Computed values

## C14H4S12 (space group P-1), +3% uniaxial strain along [010], other dimensions held
r2SCAN+D3(BJ) results
remark: doubtful: the cells may differ in a second way, such as a distortion that only some of them made, so their differences needn't come from the stated change
calculated lowest direct bandgap: 1.212 eV

## Mg₂ZnHgSe₄ (space group Cm, #8), uniaxially strained by +1% along [100]
DFT-HSE06 results
calculated lowest direct bandgap: 1.940 eV
strain-induced change in total energy: 0.539 meV atom⁻¹
σ (uniaxial, tension positive): 0.665 GPa

## Mg6S2SeTe3 (space group P3m1)
DFT-HSE06 results
calculated lowest direct bandgap: 2.426 eV

## YLuAl₂O₆ (space group P3̄m1, #164)
revTPSS results
calculated lowest direct bandgap: 3.970 eV

## C₅₆H₆₂Si₂ (space group P1̄, #2)
DD-r2SCANH results
calculated lowest direct bandgap: 2.667 eV

## BaSrZr2O6 (space group Pmm2)
DFT (LDA) results
calculated lowest direct bandgap: 3.446 eV

## C₂₈H₁₀F₈Se₄ (space group P2₁/c, #14)
HSE06+D3 results
calculated lowest direct bandgap: 2.289 eV

## ZnSnGePAs (space group P1, #1), (001) in-plane biaxial strain of +2%
DFT-HSE06 results
calculated lowest direct bandgap: 0.623 eV

## C₃H₅N₉ (space group P1̄, #2), (001) in-plane biaxial strain of -1%
DFT-r2SCAN results
calculated lowest direct bandgap: 3.738 eV

## AgLi₂InF₆ (space group R3, #146)
GW (G0W0@r2SCAN) results
calculated lowest direct bandgap: 5.614 eV

## ZnS (space group P6₃mc, #186), under an applied pressure of 2.5 GPa
DFT-HSE06 results
calculated lowest direct bandgap: 3.554 eV
experimental value: ZnS (sphalerite, F-43m) at ambient pressure: band gap = 3.6 eV (at Γ)

## Yb₄Sb₂O (space group I4/mmm, #139), at the lattice parameters of Eu₄Sb₂O
DFT-HSE06 results
remark: 4f levels left out
calculated lowest direct bandgap: 1.608 eV

## CdI2, sheet
DFT-r2SCAN results
calculated lowest direct bandgap: 3.118 eV

## ZnTe (space group P6₃mc, #186), (0001) in-plane biaxial strain of +2%
HSE06@PBE results
calculated lowest direct bandgap: 1.888 eV
experimental value: unstrained ZnTe (zinc blende, F-43m): band gap = 2.25 eV

## RbAuF₆ (space group R3̄, #148)
PBEsol+D3(BJ) results
calculated lowest direct bandgap: 1.955 eV

## Sr₂Ca₂Bi₂Se (space group I4/mmm, #139), under an applied pressure of 2 GPa
DFT-HSE06 results
calculated lowest direct bandgap: 1.054 eV
median ħω of optical transitions: 3.199 eV

## Na2LaSbTe3S (space group Pm)
DFT-r2SCAN results
calculated lowest direct bandgap: 1.758 eV

## C₃₁H₁₉N₃ (space group Cc, #9), (001) in-plane biaxial strain of -1%
r2SCAN+D3(BJ) results
calculated lowest direct bandgap: 2.535 eV

## Ag₃NO₃Se (space group R3c, #161), uniaxially strained by +0.5% along [11̄00]
DFT-HSE06 results
calculated lowest direct bandgap: 1.986 eV

## C7H9N (space group C2/c), at 3 GPa
HSE06+D3 results
calculated lowest direct bandgap: 4.769 eV

## InGaSbAs (space group Pmm2, #25)
DFT-HSE06 results
calculated lowest direct bandgap: 0.227 eV

## KHCl2 (space group R-3m)
DFT-PBEsol results
calculated lowest direct bandgap: 5.508 eV

## CSe₂ (space group Pa3̄, #205), under an applied pressure of 2 GPa
evGW0@PBEsol results
calculated lowest direct bandgap: 3.832 eV

## HfSnPt₂S₈ (space group P2/m, #10), at the lattice parameters of HfSnPt₂Se₈
DFT (LDA) results
calculated lowest direct bandgap: 0.887 eV

## Rb₂AgRhCl₆ (space group Fm3̄m, #225)
ωB97X results
calculated lowest direct bandgap: 7.612 eV

## AgNbO₃ (space group R3̄, #148)
r2SCANh results
calculated lowest direct bandgap: 3.597 eV
experimental value: AgNbO3 (Pbcm): optical gap = 2.8 eV (roughly, at an unstated temperature, by optical absorption, on a polycrystal)

## Ba2SnTe3 (space group C2/c), at 4.5 GPa
DFT-HSE06 results
calculated lowest direct bandgap: 1.865 eV

## C₅H₃BrN₂O₂ (space group P1, #1), under an applied pressure of 4 GPa
r2SCAN+D3(BJ) results
calculated lowest direct bandgap: 2.198 eV

## Pb₃CdSnS₅ (space group R3m, #160)
DFT-HSE06 results
calculated lowest direct bandgap: 0.782 eV

## Zr₂Br₅Cl (space group Amm2, #38)
HISS results
calculated lowest direct bandgap: 1.348 eV

## C₆H₄ClN₃ (space group P1̄, #2)
HSE06+D3(BJ) results
calculated lowest direct bandgap: 3.661 eV

## Zr2TiS6 (space group P-31m)
HSEsol results
calculated lowest direct bandgap: 1.827 eV